We ran rigid-ion Morse (force field) on ordered Mg0.5Zn0.5O (P-4m2) (+2.4% isotropic strain within the (001) plane) and found that its energy relative to the unstrained cell is 2.395 meV/atom and its mean in-plane stress, positive in tension is 1.232 GPa.
We ran r2SCAN+SOC on LiCo2GaO4 (C2/m) (under 4 GPa) (remark: doubtful) and found that its density of states within about 0.2 eV of the Fermi level is 0.076 states/eV per atom.
When ordered Sn0.125Ge0.875Te (Cm) is calculated with r2SCAN+rVV10, the volume is 27.9 Å³ per atom.
We ran PBE on Ga4ScAlN6 (Cm) (remark: doubtful) and found that its hole mass (harmonic mean over directions) is 0.550 m_e.
We ran LAK on ordered AgI0.5Br0.5 (P4/mmm) and found that its calculated smallest direct gap is 3.001 eV.
When V2Mn9FeO16 (C2/m) is calculated with r2SCAN, the largest spin moment on one atom is 4.490 μB.
We ran rev-vdW-DF2 on Mo2Sn2S5Se3 (Cm) and found that its formation energy is -0.46 eV per atom.
When ordered Sn0.25Ge0.5625Si0.1875 (P3m1) (+1.5% [0001] uniaxial strain) is calculated with PBEsol, the mean transverse strain is -0.249 %.
We ran PBEsol on Zn3HgSeTe3 (R3m) and found that its volume is 28.2 Å³ per atom.
When HfZrTiN3 (P3m1) is calculated with SevenNet-l3i5 (machine-learned potential), the elastic constant C44 is 149.2 GPa, the Poisson's ratio (Hill average) is 0.291, the longitudinal speed of sound in a polycrystal is 6.889 km/s, the transverse speed of sound in a polycrystal is 3.738 km/s and the elastic Debye temperature is 554.4 K.
When HgMg2SeTe2 (I-4m2) is calculated with MS2, the calculated band gap is 1.08 eV.
Experimentally, unstrained Na2Zn2O3 (P21/c) has a volume of 12.91 Å³/atom (diffraction). We ran PBEsol on Na2Zn2O3 (P2_1/c) (-1.2% isotropic strain within the (100) plane) and found that its volume is 12.6 Å³ per atom.
When PdCd3 (Pm-3m) is calculated with PBE, the mean Fermi velocity is 11.40 10⁵ m/s, the shear modulus (Hill average) is 23.29 GPa, the Young's modulus (Hill average) is 63.76 GPa, the elastic constant C11 is 96.38 GPa, the elastic constant C12 is 73.54 GPa and the elastic constant C44 is 37.38 GPa.
When Pb3Se2Te (C2/m) (-1% isotropic strain within the (001) plane) is calculated with GFN1-xTB (tight binding), the volume is 27.1 Å³ per atom.
When TiCo (Pm-3m) is measured, a = 2.994 Å (cubic). When TiCo (Pm-3m) is calculated with PBEsol, the density is 6.995 g/cm³, the mean distance to the nearest neighbour is 2.544 Å, the lattice constant a is 2.938 Å and the mean distance from the Ti site to its 8 nearest neighbours is 2.544 Å.
In the lab, LiGe2N3 (Cmc21) shows a band gap of 4.16 eV. When LiGe2N3 (Cmc2_1) is calculated with HSEsol, the calculated band gap is 4.30 eV.